formula & space group & system & functional & remark & result & observed \\
\hline
Zn2Hg2SSe3 & P3m1 & - & PBEsol & - & calculated band gap 0.00 eV & - \\
Sc$_{2}$Hf$_{2}$O$_{7}$ & C2/m & - & MACE-MPA-0 (machine-learned potential) & - & average volume per atom 14.9 Å^3/atom & - \\
BeCu$_{2}$SnSeS$_{3}$ & P1 & at 20 gigapascals & r2SCAN & - & softest optical mode frequency at q = 0 (negative if unstable) 47.91 cm-1 & - \\
B$_{4}$P$_{2}$AsSb & P3m1 & - & GFN1-xTB (tight binding) & without LO-TO splitting & ω$_{max}$(Γ) 773 cm-1 & - \\
Y$_{2}$Co$_{4}$SiGeAs$_{2}$ & Amm2 & - & PET-OMat-S (machine-learned potential) & - & G$_{H}$ 57.87 GPa; E$_{Hill}$ 150.5 GPa; Γ-point frequency of the computational cell's topmost phonon branch 383.4 cm-1; energy of mixing ΔE$_{mix}$ (reference states: YCo$_{2}$SiAs and YCo$_{2}$GeAs, both in space group I4mm) 0.342 meV per atom; Voigt-Reuss-Hill Poisson ratio ν$_{VRH}$ 0.300; aggregate compressional wave velocity V$_{P}$ 5.340 km/s & - \\
Y$_{4}$MoAl$_{3}$ & I4/mmm & - & HSE06 & - & calculated band gap 0.00 eV & - \\
BaNiZnCl$_{6}$ & P312 & - & PBEsol & doubtful & directionally averaged hole effective mass (harmonic mean) 2.767 m_e & - \\
Ta$_{4}$CuAg$_{3}$Al$_{4}$ & P2/m & - & PBEsol & - & heat of formation -0.08 eV/atom & - \\
AuSbO$_{4}$ & C2/c & - & r2SCAN & - & G$_{H}$ 24.32 GPa; E$_{Hill}$ 61.02 GPa; Voigt-Reuss-Hill Poisson ratio ν$_{VRH}$ 0.254; aggregate compressional wave velocity V$_{P}$ 3.390 km/s; polycrystalline shear wave velocity 1.946 km/s & - \\
W$_{2}$O$_{2}$I$_{5}$Br$_{3}$ & P1 & - & vdW-DF2 & - & energy of mixing ΔE$_{mix}$ (reference states: WOBr$_{4}$ and WOI$_{4}$, both in space group I4) 0.473 meV per atom & - \\
Sc$_{3}$AlSi$_{2}$ & Immm & - & HSE06 & - & average volume per atom 18.7 Å^3/atom & - \\
Al$_{4}$N$_{3}$P & P3m1 & at 9 gigapascals & LDA & - & DOS within ~0.2 eV of E$_{F}$ 0.115 states/eV per atom & - \\
NbVB$_{8}$ & C2/m & at 6 gigapascals & r2SCAN & - & softest optical mode frequency at q = 0 (negative if unstable) 236.4 cm-1 & - \\
NbIr3 & Pm-3m & +1% uniaxial strain along [111] & r2SCAN & - & average volume per atom 14.9 Å^3/atom & unstrained NbIr3 (Pm-3m): volume 14.72 Å³/atom (diffraction) \\
TiTaNi2Al4 & Pmm2 & - & LDA & - & DOS within ~0.2 eV of E$_{F}$ 0.720 states/eV per atom & - \\
boron phosphide & P6$_{3}$/mmc & at 2 gigapascals & PET-OMat-S (machine-learned potential) & - & softest optical mode frequency at q = 0 (negative if unstable) -467.4 cm-1 & - \\
Co$_{3}$NiSi$_{8}$ & Pm$\bar{3}$m & +4.5% (110) biaxial strain & optB88-vdW & - & DOS within ~0.4 eV of E$_{F}$ 0.333 states/eV per atom; strain energy per atom 37.27 meV per atom; direction-averaged in-plane stress σ$_{ip}$ (positive for tension) 8.452 GPa & - \\
magnesium orthotitanate & P$\bar{3}$m1 & - & r2SCAN & - & calculated band gap 4.92 eV & - \\
AuPd$_{2}$Zn & P4/mmm & - & r2SCAN & - & calculated density 12.94 g cm⁻³; mean distance to the closest neighbouring atom 2.735 Å; average distance from the Pd site to its 12 nearest neighbors 2.792 Å & - \\
CdZn$_{2}$In$_{2}$O$_{6}$ & R3m & +3% equibiaxial strain in (11$\bar{2}$0), other strain components zero & SevenNet-0 (machine-learned potential) & without LO-TO splitting & ω$_{max}$(Γ) 571 cm-1 & - \\
Cd2ZnSe3 & I-4m2 & - & PET-OMat-S+D3(BJ) (machine-learned potential) & - & directionally averaged lattice thermal conductivity κ$_{L}$ at 300 K 4.951 W/m-K; lattice contribution to the thermal conductivity normal to the c axis at 300 K 5.444 W/m-K; average lattice thermal conductivity of the isotopically pure crystal at 300 K 5.052 W/m-K & Cd2ZnSe3 (alloy, P63mc): thermal conductivity 2.449 W/(m K) (295 K, photopyroelectric diffusivity and effusivity) \\
Cu$_{2}$ZnSiS$_{2}$Te$_{2}$ & C2 & +0.75% (001) biaxial strain & r2SCAN & - & average volume per atom 22.0 Å^3/atom & - \\
PtPd$_{3}$ & P$\bar{6}$m2 & constrained to the PtAu$_{3}$ lattice & PBEsol+DMFT & - & calculated band gap 0.00 eV & - \\
Au$_{3}$AsTe$_{4}$ & I$\bar{4}$2m & +2.25% (001) biaxial strain & LDA & - & calculated band gap 0.00 eV & - \\
Nb$_{8}$Ga & Fmmm & - & r2SCAN & - & average volume per atom 17.7 Å^3/atom & - \\
CsRb$_{2}$TeF & P4/mmm & - & PBEsol & - & softest optical mode frequency at q = 0 (negative if unstable) 37.93 cm-1; average high-frequency dielectric constant 3.993; directionally averaged long-wavelength refractive index 1.998 & - \\
W$_{3}$Mo$_{3}$Al$_{2}$ & R32 & - & PBEsol+DMFT & doubtful: differences from other cells or methods may come from unequal k-meshes, smearings or other settings & mass enhancement factor 1.052 & - \\
SrNiSn3 & I4mm & - & PBEsol+DMFT & - & largest persistent d-electron local moment in the paramagnet 0.038 μB; largest instantaneous d-shell magnetic moment 0.935 μB; mass enhancement factor 1.074 & - \\
FeNi$_{3}$Al$_{4}$ & P4/mmm & +2.4% (100) biaxial strain & EAM (force field) & - & average volume per atom 13.6 Å^3/atom & - \\
RhPtAl$_{2}$ & P4/mmm & - & r2SCAN & - & polycrystalline shear wave velocity 2.922 km/s; θ$_{D}$ from elastic constants 405.7 K & - \\
VFePt$_{2}$ & P4/mmm & - & MS0 & doubtful & calculated band gap 0.00 eV & - \\
B3N2As & P3m1 & - & PBEsol & - & average volume per atom 8.1 Å^3/atom & - \\